Calculated properties

Formula; Space group; Case; experimental value; Method; Remark; Result
Li3TaSe4; I-42m; -; -; PBEsol; -; "ρ_calc 4.370 g/cm^3; average nearest-neighbor distance 2.459 Å; unit-cell parameter a 5.884 Å; unit-cell edge length c 11.36 Å; average nearest-neighbor distance at the 4-coordinate Li site 2.563 Å"
PdNb2S6; C2/m; at 1.5 GPa; -; r2SCAN+rVV10; -; density of states N(E) averaged over approximately EF ± 0.2 eV 0.144 states/eV per atom
WSe2; P-6m2; +1.5% biaxial strain in the (0001) plane; unstrained WSe2 (P63/mmc): volume = 20.15 Å³/atom (diffraction); r2SCAN+rVV10; -; volume 21.8 Å3/atom
ScGeTe4; Cmc21; -; -; r2SCAN+rVV10; -; density of states N(E) averaged over approximately EF ± 0.4 eV 0.391 states/eV per atom
Bi3NbO7; C2221; -; -; CHGNet 0.3.0+D3(BJ) (machine-learned potential); -; volume 15.0 Å3/atom
SiSb4S7; P-3m1; -; -; HSE06; -; theoretical direct band gap 0.729 eV
HfZr2Pd4As4; Pm; -; -; PET-MAD-S 1.6 (machine-learned potential); -; volume 18.2 Å3/atom
Sr2RuAlO6; Fm-3m; -1% biaxial strain in the (001) plane; -; HSE06; not the ground state; magnetic moment 0.30 μB per atom
Hf2Pt3Si4; P-3m1; -; -; vdW-DF-C09; -; density of states N(E) averaged over approximately EF ± 0.2 eV 0.360 states/eV per atom
Ir4Al5; P-1; -; -; BEEF-vdW; -; ΔEf -0.65 eV per atom
tetragonal CaTiO3 perovskite; -; -1.5% uniaxial strain along [110]; -; MACE-MPA-0 (machine-learned potential); without LO-TO splitting; ω_max(Γ) 824 1/cm
CsSc5S8; C2/m; -; -; PBEsol; -; theoretical direct band gap 1.543 eV
Ba2TiSTe2Se; Immm; -; -; PBEsol; -; ΔEf -1.58 eV per atom
CsTaAs2O8; C2/m; -; -; HSE06; -; volume 18.6 Å3/atom
V4ZnC2As; P-6m2; +1.5% uniaxial strain along [11-20]; -; r2SCAN+D3(BJ)-ATM; -; volume 11.8 Å3/atom
TiGeSi2O8; P3; -; -; r2SCAN; -; ΔEf -2.74 eV per atom